DFT results

TaVTe₈ (space group P422, No. 89)
functional: TPSS
near-Fermi-level density of states (DOS, window half-width ≈ 0.4 eV): 0.315 states/eV per atom
spin polarization near E_F: -0.15 %
max. atomic spin moment m_s: 0.889 μ_B

TaMoS₂Se₂ (space group P6̄m2, No. 187), neutral Cu interstitial defect, 24 atoms per supercell
functional: PBE+D3(BJ)
near-Fermi-level density of states (DOS, window half-width ≈ 0.4 eV): 0.268 states/eV per atom

Mg10InAs (space group Amm2)
functional: r2SCAN
near-Fermi-level density of states (DOS, window half-width ≈ 0.4 eV): 0.364 states/eV per atom

Sc4AlCu3 (space group Im-3m)
functional: PBEsol
near-Fermi-level density of states (DOS, window half-width ≈ 0.4 eV): 0.828 states/eV per atom

CaCu5-type YCu₅, neutral Cu monovacancy (8-fold site), 36 atoms per supercell
functional: r2SCAN
near-Fermi-level density of states (DOS, window half-width ≈ 0.4 eV): 0.486 states/eV per atom

Nb3S4 (space group P63/m), neutral Nb interstitial, 28-atom cell
functional: PBE
near-Fermi-level density of states (DOS, window half-width ≈ 0.4 eV): 0.432 states/eV per atom

LiCdC₁₂ (space group P6/mmm, No. 191), Cd-site In, 1/4 substitution
functional: GFN1-xTB (tight binding)
near-Fermi-level density of states (DOS, window half-width ≈ 0.4 eV): 0.140 states/eV per atom

palladium ditelluride (PdTe₂) (space group C2/m, No. 12)
functional: PBEsol
near-Fermi-level density of states (DOS, window half-width ≈ 0.4 eV): 0.490 states/eV per atom
ħω_p (directional average): 5.454 eV
⟨ρλ⟩ (orientational average): 13.43 10⁻¹⁶ Ω m²
expt.: PdTe2 (P-3m1): plasma energy 4.5 eV (in the basal plane, 10 K, infrared reflectivity)

WTaO4 (space group P-421m), neutral W vacancy, 24-atom cell
functional: PBE
near-Fermi-level density of states (DOS, window half-width ≈ 0.4 eV): 0.350 states/eV per atom

NaFeAs (space group P4/nmm), neutral Fe vacancy, 24-atom cell
functional: PBEsol
remark: doubtful
near-Fermi-level density of states (DOS, window half-width ≈ 0.4 eV): 0.583 states/eV per atom
spin polarization near E_F: -5.97 %
net magnetic moment of the simulation cell (spin only): 1.419 μ_B
max. atomic spin moment m_s: 0.950 μ_B

HfSnSe₃Te (space group P3m1, No. 156)
functional: r2SCAN
near-Fermi-level density of states (DOS, window half-width ≈ 0.4 eV): 0.106 states/eV per atom

Hf₂ZrTiN₄ (space group C2/m, No. 12), neutral Zr monovacancy, 32 atoms per supercell
functional: PBEsol
remark: doubtful: it relaxed to a cell whose proportions differ from the given one's by over 8%
near-Fermi-level density of states (DOS, window half-width ≈ 0.4 eV): 0.297 states/eV per atom